Computed values

We ran r2SCAN on CaIn4Bi2 (space group C2/m) and found that its volume per atom is 28.6 Å³ per atom.
We ran r2SCAN on MnAlSi (space group Pnma) and found that its unit-cell edge length a is 6.014 Å, its b-axis lattice constant is 3.022 Å, its cell length c is 7.819 Å, its density ρ is 5.141 g/cc and its nearest-neighbor distance averaged over all atoms is 2.435 Å.
We ran mBEEF on Ba (space group Im-3m) (+3% biaxial strain in the (001) plane) and found that its volume per atom is 68.9 Å³ per atom. As measured, unstrained Ba (Im-3m) has a volume of 63.44 Å³/atom (300 K, diffraction).
When K₂YO₆Br (space group Fm3̄m) is calculated with r²SCAN+D3(BJ)-ATM, the volume per atom is 12.9 Å³ per atom.
We ran PBEsol on Ta₃Ag₂Au (space group C2/m) and found that its compression modulus is 192 GPa.
We ran HISS on infinite-layer SrCuO2 (space group P4/mmm) (+3.6% uniaxial strain along [110]) and found that its electronic density of states near the Fermi level (within about 0.2 eV) is 0.139 states/eV per atom.
When Na₂ScInI₆ (space group R3) is calculated with B3PW91, the calculated energy band gap is 3.03 eV.
When SnSi₄C₅ (space group P3m1) is calculated with r2SCAN, the frequency of the lowest Γ-point optical mode (negative values denote imaginary frequencies) is 105.9 cm⁻¹, the average lattice thermal conductivity at room temperature is 143.0 W/mK, the lattice thermal conductivity perpendicular to the c axis at room temperature is 185.4 W/mK and the average lattice thermal conductivity of the isotopically pure crystal at room temperature is 179.9 W/mK.
When YCoAl₅ (space group P4/mmm) is calculated with HSE12s+SOC, the calculated energy band gap is 0.00 eV.
We ran r2SCAN on Sr₂CdP₂ (space group P3m1) (remark: doubtful) and found that its reciprocal of the direction-averaged inverse hole effective mass is 0.585 m_e.
When Zr₂Ta₂SiGe (space group Imma) (biaxial ε∥ = +1%, (001) plane) is calculated with PBEsol, the volume per atom is 18.3 Å³ per atom.
When MgCdZnTe₃ (space group R3m) is calculated with HSE06, the calculated minimum vertical band gap is 1.959 eV.
When LiGaSi2O6 (space group C222) is calculated with r2SCAN, the volume per atom is 13.4 Å³ per atom. When LiGaSi2O6 (P21/c) is measured, the volume is 10.03 Å³/atom (100 K, diffraction).
When Ni3Sn-type LaAl₃ (space group P6₃/mmc) is calculated with PBEsol, the bulk resistivity at room temperature is 24.9 μΩ cm.
We ran PET-OMAD-S (machine-learned potential) on Sn₃NO₄F₃ (space group R3) (at 2.5 GPa) (remark: without LO-TO splitting) and found that its top zone-centre optical mode is 1319 cm⁻¹.
When Mg₄AuCu (space group I422) is calculated with AM05, the electronic density of states near the Fermi level (within about 0.2 eV) is 0.345 states/eV per atom.
We ran GFN1-xTB (tight binding) on β-Ga₂O₃ (space group C2/m) (biaxial ε∥ = +3%, (010) plane) and found that its volume per atom is 11.7 Å³ per atom. Experiment gives unstrained Ga2O3 (C2/m) a volume of 10.44 Å³/atom (273 K, diffraction).
We ran PBEsol on CsNa2TlCl4 (space group P2/m) and found that its static dielectric constant is 13.6.
We ran PBEsol on Rb₂CdSnBr₆ (space group R3) and found that its density ρ is 4.274 g/cc, its nearest-neighbor distance averaged over all atoms is 2.903 Å, its unit-cell edge length a is 7.951 Å, its cell length c is 18.77 Å and its ⟨d⟩ from the Rb site to its 6 NNs is 3.583 Å.
When Y₃ZnNiCuAl₃ (space group P6̄) is calculated with PET-OMat-S (machine-learned potential) (remark: without LO-TO splitting), the top zone-centre optical mode is 280 cm⁻¹.
We ran HSE06 on Mo₂IrRh (space group Pmm2) (remark: doubtful: it includes the strain energy of another functional's geometry) and found that its E_f is -0.29 eV/atom.
We ran r2SCAN on MgPt2In (space group I4/mmm) (remark: without LO-TO splitting) and found that its top zone-centre optical mode is 285 cm⁻¹.
We ran HSE06 on IrRuPt₂O₈ (space group Immm) (remark: doubtful: the cells may be in different spin or electronic states, so their differences needn't come from the stated change) and found that its calculated energy band gap is 0.92 eV.
We ran PET-MAD-S 1.6 (machine-learned potential) on SrTe (space group P63/mmc) (+1.2% uniaxial strain along [11-20]) and found that its energy relative to the unstrained structure is 0.751 meV atom⁻¹ and its axial stress under uniaxial loading (tensile positive) is 0.535 GPa.